When LiAg2In (Fm-3m) is measured, the volume is 17.72 Å³/atom (diffraction). Within GGA-PBE, Heusler LiAg2In is found to have a volume per atom of 18.3 A^3/atom.
Within r²SCAN, CaFe3N4 (space group I-42m) is found to have a volume per atom of 11.8 A^3/atom.
AgHg4O4F (space group P-1) was studied in r²SCAN+rVV10, where its volume per atom equals 15.6 A^3/atom.
Ba4Mn2Nb2O11 (space group I4/mmm) was studied in GGA-PBEsol, where its volume per atom equals 14.1 A^3/atom.
AgBiO2 (space group C2/c) (no spin) was studied in r²SCAN, where its volume per atom equals 19.1 A^3/atom.
RbKAu2Te2 (space group Pmma) was studied in r²SCAN+rVV10, where its volume per atom equals 34.2 A^3/atom.
Within r²SCAN+U, Sr2MnInO5 (space group Ima2) is found to have a volume per atom of 13.8 A^3/atom.
Within GGA-PBE, SmRh3 (space group R-3m) is found to have a volume per atom of 17.8 A^3/atom.
Ag2SnSe3 (space group Cmc21) was studied in r²SCAN+rVV10, where its volume per atom equals 27.4 A^3/atom.
Within r²SCAN+rVV10, La2CuCoO6 (space group R-3) is found to have a volume per atom of 11.3 A^3/atom.
Measurements on SrCd2 (Imma) find a volume of 28.46 Å³/atom (diffraction). SrCd2 (space group P6/mmm) was studied in r²SCAN, where its volume per atom equals 29.6 A^3/atom.
Within GGA-PBE, SrAsBr (space group Pnma) is found to have a volume per atom of 28.3 A^3/atom.